Computed values

With GW (G0W0 from r2SCAN), we obtain for molybdenum ditelluride in P$\bar{6}$m2, no. 187 a computed bandgap of 1.2 eV. Experiment gives MoTe2 (2H, P63/mmc) a band gap of 0.88 eV (300 K, infrared measurement at ambient conditions). With r2SCAN+rVV10, we obtain for Sb3O6TeCl in Cm a computed bandgap of 3.1 eV. Calculations on VGaSe$_{3}$ in P2$_{1}$/m, no. 11 with DFT-HSE06 yield a computed bandgap of 1.4 eV. Calculations on AlZn$_{2}$La$_{5}$ in I4/mcm, no. 140 with DFT-r2SCAN yield a computed bandgap of 0.0 eV. With DFT-HSE06, we obtain for In$_{2}$NaRbBr$_{4}$ in P2/m, no. 10 a computed bandgap of 2.9 eV. Calculations on Mo$_{2}$KS$_{4}$ in P2, no. 3 with DFT-HSE06 yield a computed bandgap of 0.7 eV. With DFT-r2SCAN, we obtain for Pa2C2S in C2/c a computed bandgap of 0.0 eV. Calculations on LaMnO3 in C2/c with r2SCAN+U yield a computed bandgap of 0.0 eV. In the lab, LaMnO3 (Pnma) shows a band gap of 1.1 eV (approximate value). With DFT-HSE06, we obtain for AlLiRb$_{2}$Br$_{6}$ in P$\bar{3}$m1, no. 164 a computed bandgap of 4.3 eV. Calculations on Ga$_{8}$Pd$_{4}$La in I4/mmm, no. 139 with DFT-r2SCAN yield a computed bandgap of 0.0 eV. Calculations on Tl4PbSe3 in I4/mcm with r2SCAN+rVV10 yield a computed bandgap of 0.1 eV. As measured, Tl4PbSe3 (tetragonal, P4/ncc) has a band gap of 0.34 eV (single crystal, ellipsometry / UV-vis diffuse reflectance). Calculations on MnSrBaTe$_{3}$ in Pnma, no. 62 with DFT-HSE06 yield a computed bandgap of 2.1 eV. Calculations on VNb$_{2}$FeSe$_{10}$ in Pm, no. 6 with DFT-HSE06 yield a computed bandgap of 0.0 eV. With DFT-HSE06, we obtain for Rb3KTl2Cl6 in #12 a computed bandgap of 4.9 eV. With DFT-HSE06, we obtain for Na$_{3}$AsO$_{3}$S in R3c, no. 161 a computed bandgap of 4.8 eV. Calculations on Zn$_{2}$PbK$_{2}$S$_{4}$ in C2/m, no. 12 with DFT-HSE06 yield a computed bandgap of 2.3 eV.